First-principles data

WSe2: monolayer WSe2 with 3 Si added and 2 Se removed, structure 299c4a | Our DFT code (PBEsol) | energy difference ΔE with respect to the starting configuration -1.25 eV
orthorhombic ThBrF₃ (Pnma) | r²SCAN+rVV10 | cell volume per atom 17.1 Å³ per atom
Ga₁₉In₁₇N₃₆:Hg (thickness 700 nm, background doping 1e17 cm⁻³) | HSE06 with charge correction, band edges from PBE+U corrected to HSE06 | energy level above the valence-band maximum (VBM) 0.7621 eV
Pd3Sn/Ag(111) at +1.5% strain, 110 °C | Our DFT code (PBE) | minimum exchange energy with the second layer -0.04 eV | stretching frequency ν(M–CO) at the on-top site 400 cm^-1 | C–O stretching frequency of atop CO 2040 cm^-1
rhombohedral Ca-Rh-Au-Pb compound Ca₄RhAu₁₅Pb₄ (R3m) | r2SCAN meta-GGA | cell volume per atom 20.9 Å³ per atom
+1%-strained InSb with one Tl atom knocked off its site | VASP (LDA) | threshold displacement energy (TDE) 5.96 eV | minimum electron kinetic energy for displacement (E_min) 399 keV | activation barrier for pair recombination 0.560 eV | pair relaxation volume ΔV_rel -18.6 Å^3
cubic Ba-Pt-Ga compound BaPtGa (P2₁3) | r²SCAN+rVV10 | bulk modulus of elasticity 61 GPa | shear modulus μ 12 GPa | Young's modulus of elasticity 33 GPa
orthorhombic perovskite NaSbO₃ | r2SCAN meta-GGA | enthalpy of formation -1.74 eV per atom
trigonal RbK₂GdV₂O₈ (P-3m1) | r2SCAN meta-GGA (remark: the magnetic order is undecided) | largest local moment 6.85 μ_B | saturation magnetisation μ_0M_s 0.34 T | energy advantage of parallel spin alignment over the best alternative arrangement 0.0 meV per magnetic atom
SrAgAs (P4/nmm) | r²SCAN+rVV10 | density ρ 6.21 g/cm3 | crystal binding energy relative to isolated atoms 3.57 eV per atom
Ru/Co3/Ag1 at +0.5% strain | Quantum ESPRESSO (ultrasoft) | work function (WF) 4.64 eV
Li3PO4 (P63mc) | r²SCAN+rVV10 | density ρ 2.54 g/cm3 | decomposition energy (negative if stable) 16 meV/atom | crystal binding energy relative to isolated atoms 5.08 eV per atom; vs measured: Li3PO4 (lithiophosphate): density = 2.46 g/cm³
triclinic CsScH₂As₂O₈ (P-1) | r2SCAN meta-GGA | density ρ 3.83 g/cm3 | decomposition energy (negative if stable) -7 meV/atom | crystal binding energy relative to isolated atoms 4.62 eV per atom
orthorhombic holmium scandium chloride (HoScCl₆) (F222) | r²SCAN+rVV10 (remark: 4f levels left out) | computed smallest valence-to-conduction band separation at the same k-point 4.19 eV
hexagonal BaHF (P-62m) | vdW-DF-cx | cell volume per atom 18.0 Å³ per atom
SrLaAl6 (Amm2) | r2SCAN meta-GGA | enthalpy of formation -0.36 eV per atom
orthorhombic cesium tin iodide (CsSnI₃) (Cmcm) | r²SCAN+rVV10 | enthalpy of formation -1.06 eV per atom
rhombohedral barium osmium oxide (BaOsO₅) (R32) | r²SCAN+rVV10 | net magnetic moment μ 0.00 Bohr magnetons per atom
H|Si2Ge1|CH3 at +0.5% strain with 5×10¹² holes per cm² | VASP (PBE, rigid bands) | Stark shift of the band gap -100 meV | capacitive effective thickness 1.86 nm
C40 TaSi₂(0001) surface | r2SCAN meta-GGA (remark: on (0001), nearest to Ta) | r2SCAN H₂* dissociation barrier 0.14 eV | DFT-r2SCAN transition-state energy for bond cleavage in H₂ -0.46 eV
Ca5Sb3F (P63/mcm) | r2SCAN meta-GGA | cell volume per atom 26.4 Å³ per atom
tetragonal bismuth magnesium titanium oxide (Bi₂MgTiO₆) (I4mm) | r²SCAN+rVV10 | density ρ 7.53 g/cm3 | decomposition energy (negative if stable) 51 meV/atom | crystal binding energy relative to isolated atoms 5.15 eV per atom
M-type LuTaO4 (C2/c) | r2SCAN meta-GGA | high-frequency dielectric constant ε_∞ 4.41 | wavenumber of the lowest optical phonon at the Γ point 103 cm^-1 | max. Gamma-point phonon frequency (incl. LO/TO splitting) 832 cm^-1; vs measured: LuTaO4 (M'-type fergusonite, P2/a, P2/c): electronic permittivity = 4.18 (ceramic, 300 K, infrared reflectivity fit)
Si: the Si(001) surface with 1 As, 2 P and 2 H added, structure 01b88a | r2SCAN meta-GGA | energy difference ΔE with respect to the starting configuration -0.28 eV